With GGA-PBE, we obtain for the strontium manganese cobalt oxide Sr2MnCoO6 (Fm-3m) (-0.8% uniaxial strain along [110]) a mean density of states in a window of roughly ±0.2 eV centred on EF of 0.752 states/eV per atom, a degree of spin polarisation around EF of -14.65 %, a largest on-site spin moment of 2.750 μ_B, a strain energy Es of 0.586 meV/atom and a uniaxial tensile stress (negative in compression) of -1.786 GPa.

With DFT-LDA, we obtain for tetrataenite (FeNi) (-3% uniaxial strain along [110]) a mean density of states in a window of roughly ±0.2 eV centred on EF of 0.819 states/eV per atom, an average band velocity magnitude at EF of 3.594 10⁵ m/s, a degree of spin polarisation around EF of -4.54 %, a largest on-site spin moment of 2.286 μ_B, a strain energy Es of 4.630 meV/atom and a uniaxial tensile stress (negative in compression) of -4.469 GPa. Experiment gives unstrained FeNi (alloy, Fm-3m) an ordered moment of 2.6 μB (for Fe, neutron diffuse scattering).